{"formula": "Pb2STe", "sg": "R-3m", "xc": "PET-OMAD-S (machine-learned potential)", "Voigt–Reuss–Hill shear modulus [GPa]": 23.23, "Young's modulus E in the Hill approximation [GPa]": 60.01, "single-crystal elastic constant C11 [GPa]": 76.99, "single-crystal elastic constant C12 [GPa]": 26.02, "single-crystal elastic constant C13 [GPa]": 40.54, "single-crystal elastic constant C33 [GPa]": 63.78}
{"formula": "Sn2WCrS8", "case": "isolated sheet, isotropic in-plane strain of +3%", "xc": "PET-OMat-S (machine-learned potential)", "strain energy per atom [meV/atom]": 7.608, "average in-plane stress (tensile positive) [N/m]": 1.484}
{"formula": "NaMgAs", "sg": "P4/nmm", "case": "-2.25% biaxial strain in the (001) plane", "xc": "DFT-PBEsol", "volume [Å3/atom]": 22.1, "experiment": "unstrained NaMgAs (P4/nmm): volume = 23.26 Å³/atom (diffraction)"}
{"formula": "Ti3V2CN4", "sg": "R3m", "case": "+5.4% [0001]/[1-100] shear strain", "xc": "DFT-PBE", "electronic DOS in a window of about ±0.2 eV centered on the Fermi energy [states/eV per atom]": 0.482}